Calculated properties

compound; space group; case; functional; remark; result; measured
hexagonal tantalum diboride; -; biaxially strained by +2.4% in the (10-10) plane; vdW-DF-cx; -; "density of states within about 0.2 eV of the Fermi level 0.366 states/eV per atom; mean Fermi velocity 8.181 10⁵ m/s; energy relative to the unstrained cell 20.22 meV/atom; mean in-plane stress, positive in tension 14.29 GPa"; -
wurtzite GaP; P63mc; +0.75% biaxial strain in the (10-10) plane; DFT (r2SCAN); -; static permittivity 11.2; unstrained GaP (zincblende, F-43m): static permittivity 11.1 (300 K)
tetragonal AlScN2; P-4m2, tetragonal; -; hybrid DFT (HSE06); -; calculated smallest direct gap 4.256 eV; -
monoclinic NaAlSeS; C2, monoclinic; -; DFT-LDA; doubtful: it relaxed to a cell whose proportions differ from the given one's by over 8%; bulk modulus 27 GPa; -
marcasite iron(II) disulfide; Pnnm, orthorhombic; -; hybrid DFT (HSE06); -; calculated smallest direct gap 2.789 eV; -
HfO2; Pca21; -; PET-OMAD-S (machine-learned potential); -; volume 10.9 Å³/atom; HfO2 (P21/c): volume 11.53 Å³/atom (diffraction)
tetragonal Na2Mg2PSb; P4mm, tetragonal; -; DFT (r2SCAN); -; calculated band gap 1.34 eV; -
MgHg2Zn3S6; P3m1; at 2 GPa; GW (G0W0 from HSE06); -; calculated smallest direct gap 2.236 eV; -
monoclinic HfSnSe2Te2; C2/m, monoclinic; biaxially strained by -1% in the (100) plane; DFT-LDA; -; calculated band gap 0.00 eV; -
Sc3RuGaAl2Ge2; Amm2; -; DFT (r2SCAN); doubtful; "electron-phonon coupling constant λ 0.189; electrons' mean free path at 300 K 8.807 nm"; -
rhombohedral vanadium diselenide; R3m, rhombohedral; -; DFT-LDA; -; "density of states within about 0.2 eV of the Fermi level 0.816 states/eV per atom; mean Fermi velocity 1.918 10⁵ m/s; spin polarisation near the Fermi level -18.57 %; largest spin moment on one atom 0.502 μB"; -
In2GaAs2P; Cm; -; hybrid DFT (HSE06); doubtful: it includes the strain energy of another functional's geometry; energy of formation -0.38 eV/atom; -
tetragonal HfCuNi; I4mm, tetragonal; -; PET-OMat-S (machine-learned potential); -; bulk modulus 146 GPa; -
trigonal CsAu3Te2; P-3m1, trigonal; -; hybrid DFT (HSE06); doubtful: two programs disagree under PBEsol; calculated band gap 3.03 eV; -
tetragonal Al6P5As; P-4m2, tetragonal; uniaxial [001] strain of -1.6%; SOGGA11; -; calculated smallest direct gap 0.920 eV; -
triclinic Ra3Sr3S2O4; P-1, triclinic; -; PET-MAD-S 1.6+D3(BJ) (machine-learned potential); -; bulk modulus 39 GPa; -
rhombohedral RbAg2YCl6; R-3, rhombohedral; -; DFT-LDA; -; calculated band gap 2.85 eV; -
monoclinic InAl3N2P2; Cm, monoclinic; fixed InAl3N2As2 cell; DFT (PBEsol); -; density of states within about 0.2 eV of the Fermi level 0.090 states/eV per atom; -
orthorhombic cadmium diphosphide; -; -; PET-OMAD-S (machine-learned potential); -; volume 22.8 Å³/atom; volume 23.07 Å³/atom (diffraction)
cubic NiAl2; Fm-3m, cubic; -; DFT (r2SCAN); -; "electron-phonon coupling constant λ 0.329; electrons' mean free path at 300 K 14.18 nm"; -
trigonal VTiSiC3; P3m1, trigonal; [11-20], [1-100] shear strain component = +1.2%; WC; -; calculated band gap 0.00 eV; -
tetragonal ScAlGa; I4/mmm, tetragonal; -; WC; -; density of states within about 0.2 eV of the Fermi level 0.521 states/eV per atom; -
trigonal BaPbBO3Br; P3, trigonal; biaxially strained by -2.4% in the (0001) plane; DFT (r2SCAN); -; strain normal to the (0001) plane 2.829 %; -
rhombohedral SrGaB2O6; R-3, rhombohedral; -; hybrid DFT (HSE06); -; energy of formation -2.24 eV/atom; -